Calculated properties

Li2Hg3ZnO4 [Pmm2]
functional: r2SCAN
formation energy: -1.1 eV/atom

calcium magnesium orthosilicate (CaMgSiO4) [P-1]
functional: r2SCAN
computed least direct gap: 5.31 eV

cobaltic fluoride (CoF3) [C2/c], element: Co
functional: PBEsol+U+V (U and V by linear response)
largest moment of an atom by PBEsol+U+V: 3.04 μB

MgBeSe2 [I-42d]
functional: r2SCAN
density: 3.72 g/cm³
energy above competing phases: 44 meV/atom
cohesive energy: 3.80 eV/atom

ScSmGe [I4/mmm]
functional: PBE
volume: 24 Å³/atom

calcium metagermanate (CaGeO3) [R-3]
functional: r2SCAN
volume: 12 Å³/atom
measured: CaGeO3 (Pnma): volume 10.32 Å³/atom (diffraction)

Th2NH3 [P-3m1]
functional: r2SCAN
formation energy: -0.9 eV/atom

La4N2S3 [Pnnm]
functional: HSE06
computed least direct gap: 2.54 eV
density: 5.26 g/cm³
energy above competing phases: -53 meV/atom

Er3BaO4N [Cmc2_1]
functional: PBE
density: 8.58 g/cm³
energy above competing phases: 37 meV/atom

PtSrSi [P2_1/c]
functional: r2SCAN
net magnetic moment: 0.0 μB/atom

double perovskite InCs2SbCl6
functional: r2SCAN+rVV10
formation energy: -1.6 eV/atom

tetragonal potassium tetrahydridoborate
functional: DD-r2SCANH
computed band gap: 9.8 eV

InHg2KO4 [P-1]
functional: r2SCAN
shear modulus: 20 GPa
Young's modulus: 51 GPa

PtK2As2 [Cmcm]
functional: optB86b-vdW
volume: 27 Å³/atom

IrMnSi [Pnma]
functional: r2SCAN
largest atomic moment: 3.86 μB
magnetisation: 0.00 T
size of the spin polarisation at Fermi level: 0.0 %
lead of parallel spins over the best other order: -24 meV per magnetic atom
measured: ordered moment 3.8 μB (for Mn, non-collinear cycloidal magnetic structure, neutron scattering)

Ba3Ag2AuBi3 [P63/mmc]
functional: r2SCAN
volume: 33 Å³/atom